crystal; symmetry; case; method; remark; enthalpy of formation [eV/atom]; measured
Ta4NbC5; R-3m; -; WC; doubtful: it includes the strain energy of another functional's geometry; -0.72; -
CrWHfN3; P3m1; -; PET-OMat-S (machine-learned potential); not the ground state; -0.70; -
ZrHfS2Se2; No. 156; -; PBE; doubtful: it includes the strain energy of another functional's geometry; -1.50; -
RuSn2Ba3O9; No. 164; -; r2SCAN; doubtful: it includes the strain energy of another functional's geometry; -2.30; -
Al3Co; No. 123; -; r2SCAN; -; -0.23; Al3Co (phase not stated): formation enthalpy = -0.395 eV/atom (298 K)
ZnHgCdS3; No. 156; -; PET-OMat-S (machine-learned potential); -; -0.50; -
ordered PbSe0.5S0.5; -; free-standing 2D crystal; LDA; -; -0.42; -
Sn2GeC; No. 156; -; PBE+SOC; -; 0.67; -
TaNbCo4; R-3m; -; PET-OMat-S (machine-learned potential); -; -0.19; -
NiMgF4; No. 65; -; PBE; doubtful: it includes the strain energy of another functional's geometry; -2.65; -
γ-nickel(II) orthosilicate; -; ferromagnetic; PBEsol; doubtful: it includes the strain energy of another functional's geometry; -1.50; Ni2SiO4 (Fd-3m): formation enthalpy = -1390 kJ/mol (powder, 298.15 K)
Al2TeSe; R3m; -; PBE+D3(BJ); -; -0.44; -
AlYN2; No. 156; -; PBE; -; -1.22; -
ordered GaTe0.75Se0.25; No. 187; -; r2SCAN+D3(BJ); -; -0.46; -
ordered Mg0.5Cd2.5As2; No. 111; -; PET-OMAD-S (machine-learned potential); -; 0.02; -
Al4AsN3; Cm; -; PET-MAD-S 1.6 (machine-learned potential); -; -1.00; -
Pb3SSe2; No. 164; -; PBE; doubtful: it includes the strain energy of another functional's geometry; -0.55; -
Al2GaSc2Sb5; No. 8; ordered, space group Cm, 50% unlike pairs; PET-OMat-S+D3(BJ) (machine-learned potential); -; -0.14; -
V2CrNaO6; No. 35; -; PBE+U; -; -2.25; -
silver antimony selenide; No. 156; -; PBE; -; -0.11; AgSbSe2 (Fm-3m): formation enthalpy = -91 kJ/mol (298 K, EMF)
SnGaNi6; No. 187; -; SevenNet-l3i5 (machine-learned potential); -; -0.24; -
silicon carbide; No. 5; -; RPBE; doubtful: it includes the strain energy of another functional's geometry; 0.45; SiC (phase not stated): formation enthalpy = -65.3 kJ/mol (298 K, marked uncertain)
ordered Al0.5Ga0.5N; No. 156; -; PBE+D2; doubtful: it includes the strain energy of another functional's geometry; -1.07; -
Al4TeSe2S; No. 156; -; PBE+D3(BJ); -; -0.59; -